First-principles data

With r²SCAN, we obtain for SmAg₂Sn₂ (space group I4/mmm) a formation energy of -0.37 eV/atom.

Calculations on ScF₃ (space group R3̄c) with r²SCAN yield a magnetic moment of 0.00 μB/atom.

Calculations on Cs₂Fe₂U₃O₁₃ (space group R3̄m) with r²SCAN+U yield a magnetic moment of 0.00 μB/atom.

Calculations on TiTaCN (space group R3̄m) with r²SCAN yield a magnetic moment of 0.00 μB/atom.

With r²SCAN+rVV10, we obtain for TlBa₂GdTe₄ (space group Fmm2) a volume of 39.2 Å³/atom.

With GGA-PBE, we obtain for CaFeCrO₄ (space group Imma) a largest atomic moment of 3.39 μB, a magnetisation of 0.28 T and a lead of parallel spins over the best other order of -272 meV per magnetic atom.

With HSE, we obtain for cubic LiRhO₂ a theoretical least direct gap of 3.39 eV.

Calculations on Y₂Te₃ (space group P3̄m1) with r²SCAN+rVV10 yield a formation energy of -1.60 eV/atom.

With r²SCAN+U, we obtain for CuMnF4 (space group P2/c) a density of 4.48 g/cm³ and an energy above competing phases of -1 meV/atom.

With r²SCAN, we obtain for Li₅Mn₂P₄ (space group I4̄) a magnetic moment of 0.64 μB/atom.

With GGA-PBE, we obtain for Zr₅Sn₃Ge (space group P6₃/mcm) a magnetic moment of 0.00 μB/atom.

With HSE, we obtain for MgIn₂S₄ (space group P3m1) a theoretical band gap of 0.52 eV.

With r²SCAN, we obtain for UNi₂Si₂ (space group I4/mmm) a density of 9.15 g/cm³, an energy above competing phases of -95 meV/atom, a cohesive energy of 5.52 eV/atom and a states at Fermi level of 0.56 per eV per atom.

With GGA-PBE, we obtain for LiMnCrO₄ (space group Imma) a volume of 9.9 Å³/atom.

Calculations on CsAgCl2 (space group Cmcm) with HSE yield a formation energy of -1.37 eV/atom.

With r²SCAN, we obtain for LaPtB (space group P2₁3) a volume of 18.4 Å³/atom.

Calculations on CeYb₄O₅ (space group I4/m) with r²SCAN+U yield a formation energy of -3.21 eV/atom.

Calculations on Li₅CuS₃ (space group P3m1) with HSE yield a theoretical least direct gap of 3.32 eV, a density of 2.41 g/cm³ and an energy above competing phases of 4 meV/atom.

Experimentally, BaLu2S4 (Pnma) has a volume of 24.44 Å³/atom (293 K, diffraction). Calculations on BaLu₂S₄ (space group Pnma) with r²SCANh yield a volume of 24.6 Å³/atom.

Calculations on V₂W₁₅P₃ (space group Amm2) (no spin) with r²SCAN yield a volume of 15.2 Å³/atom.

With r²SCAN+rVV10, we obtain for LiPbBr₃ (space group Pnma) a formation energy of -1.33 eV/atom.

With r²SCAN+rVV10, we obtain for CsMgSb (space group P4/nmm) a volume of 35.7 Å³/atom.

Calculations on NaCrON (space group Pna2₁) with r²SCAN yield a density of 3.30 g/cm³, an energy above competing phases of 171 meV/atom, a cohesive energy of 4.30 eV/atom and a states at Fermi level of 0.15 per eV per atom.

With r²SCAN, we obtain for NbRuSi (space group P6̄2m) a formation energy of -0.70 eV/atom.

Calculations on Ba₃Fe₂O₆ (space group I4/mmm) with r²SCAN yield a magnetic moment of 0.00 μB/atom.

With r²SCAN+rVV10, we obtain for spinel CdIn2Se4 (space group Fd-3m) a volume of 26.4 Å³/atom.

Calculations on NaLuF₄ (space group P3) with r²SCAN yield a volume of 11.6 Å³/atom.

With r²SCAN+rVV10, we obtain for CaPbFe₂O₆ (space group C2/m) a volume of 13.7 Å³/atom.

In experiments on Rb2Se (Fm-3m), the cohesive energy is 2.78 eV per atom (heats of formation). With AFQMC on cohesion (with the RPA's size correction), we obtain for antifluorite Rb₂Se a cohesive energy by AFQMC of 2.67 eV per atom and a share of the cohesive energy that comes from correlation of 37 %.

As measured, TiH1.5 (alloy, Fm-3m) has a formation enthalpy of -98.39 kJ/mol (reaction calorimetry with H2 gas at 323 K). With GGA-PBE, we obtain for Ti₂H₃ (space group P4₂/nnm) a formation energy of -0.43 eV/atom.

Calculations on TiVIn2 (space group P4/mmm) with r²SCAN yield a magnetic moment of 0.00 μB/atom.

With r²SCAN+U, we obtain for Na₂NiIO₆ (space group C2/c) (remark: the magnetic order is undecided) a largest atomic moment of 1.00 μB, a magnetisation of 0.10 T and a lead of parallel spins over the best other order of 0.0 meV per magnetic atom.